DFT results

Ca$_2$La$_4$Sn$_2$CN (space group No. 139) was studied in DFT-PBEsol, where its lowest optical phonon at the zone centre (negative if imaginary) equals 41.67 cm⁻¹.
Within DFT-PBEsol, BaPdGaSi$_2$ (space group No. 107) is found to have a resistivity times mean free path, ρλ (in the basal plane) of 20.26 10⁻¹⁶ Ω m², a resistivity times mean free path, ρλ (along c) of 18.52 10⁻¹⁶ Ω m², a Poisson's ratio (Hill average) of 0.268, a longitudinal speed of sound in a polycrystal of 4.786 km/s, a transverse speed of sound in a polycrystal of 2.694 km/s and an elastic Debye temperature of 328.6 K.
InGaSSe (space group No. 12) was studied in r²SCAN+rVV10, where its volume equals 24.4 Å³/atom.
Within DFT-r2SCAN, Ba2IrCu (space group R3m) is found to have a density of states within about 0.2 eV of the Fermi level of 0.502 states/eV per atom.
NaInSnF$_6$ (space group No. 149) was studied in DFT-r2SCAN, where its hole mass (harmonic mean over directions) equals 1.551 m_e.
Al$_3$BN$_2$Sb$_2$ (space group No. 156) was studied in DFT-r2SCAN (remark: without LO-TO splitting), where its top optical phonon equals 977 cm-1.
Within DFT-r2SCAN, RbCd$_3$ZnPAs$_2$ (space group No. 25) (remark: doubtful) is found to have a hole mass (harmonic mean over directions) of 0.809 m_e.
Within DFT-r2SCAN, HfSn$_3$Zr$_4$N$_2$ (space group No. 69) (remark: without LO-TO splitting) is found to have a top optical phonon of 566 cm-1.
Within DFT-r2SCAN, Cd$_2$Pb$_3$S$_3$Se$_2$ (space group No. 44) (with the lattice vectors of Cd$_2$Hg$_3$S$_3$Se$_2$) is found to have a lowest optical phonon at the zone centre (negative if imaginary) of -83.63 cm⁻¹.
Within GW (G₀W₀@r²SCAN), Ba$_2$Te$_2$SeS (space group No. 1) is found to have a calculated smallest direct gap of 2.125 eV.
Within r²SCAN-L, PdSe$_2$F (space group No. 20) is found to have a volume of 19.3 Å³/atom.
Experimentally, ZnS (P63mc) at ambient pressure has a volume of 19.81 Å³/atom (diffraction). wurtzite ZnS (space group P63mc) (at 4 GPa) was studied in PET-OMat-S (machine-learned potential), where its volume equals 19.2 Å³/atom.
Within M11, CsRbCu2BrCl3 (space group Cm) is found to have a calculated band gap of 8.58 eV.
Within PET-OMAD-S+D3(BJ) (machine-learned potential), Mg$_2$Al$_2$S$_2$Se$_3$ (space group No. 164) (uniaxially strained by -4.5% along [1$\bar{1}$00]) is found to have a lowest optical phonon at the zone centre (negative if imaginary) of 31.11 cm⁻¹.
Experimentally, unstrained SiO2 (P3221) has a volume of 13.03 Å³/atom (diffraction). SiO$_2$ (space group No. 122) (uniaxially strained by +3% along [110]) was studied in DFT-r2SCAN, where its volume equals 15.4 Å³/atom.
Ba$_2$CN$_2$F$_2$ (space group No. 164) was studied in B1WC, where its volume equals 19.5 Å³/atom.
Within DFT-PBEsol, MoAs$_2$ (space group No. 12) (ε$_{biax}$ = -0.8% in the (001) plane) is found to have a density of states within about 0.2 eV of the Fermi level of 0.330 states/eV per atom, an energy relative to the unstrained cell of 2.018 meV/atom and a mean in-plane stress, positive in tension of -2.537 GPa.
CuInGeS$_4$ (space group No. 82) (ε$_{biax}$ = +1% in the (100) plane) was studied in DFT-HSE06, where its calculated band gap equals 2.33 eV.
Within mTASK, Nb2TiSnS8 (space group P-1) (+3% uniaxial strain along [001], other dimensions held) is found to have a density of states within about 0.4 eV of the Fermi level of 0.373 states/eV per atom.
Within DFT-r2SCAN, NbRu$_2$Pt (space group No. 123) (applied [100]–[001] shear of +2.25%) is found to have a calculated band gap of 0.00 eV.
YSeF (space group No. 187) was studied in DFT-PBEsol, where its long-wavelength refractive index (mean over directions) equals 2.613.
Within DFT-PBEsol, CdHg$_2$STe$_2$ (space group No. 156) is found to have a volume of 31.1 Å³/atom.
LiO$_8$ (space group No. 5) (ε$_{biax}$ = -0.8% in the (001) plane) was studied in DFT-PBEsol, where its density of states within about 0.2 eV of the Fermi level equals 0.271 states/eV per atom, its energy relative to the unstrained cell equals 0.343 meV/atom and its mean in-plane stress, positive in tension equals -0.704 GPa.
Cd$_3$Ga$_3$Bi$_3$SeS$_2$ (space group No. 8) was studied in DFT-PBEsol, where its volume equals 28.7 Å³/atom.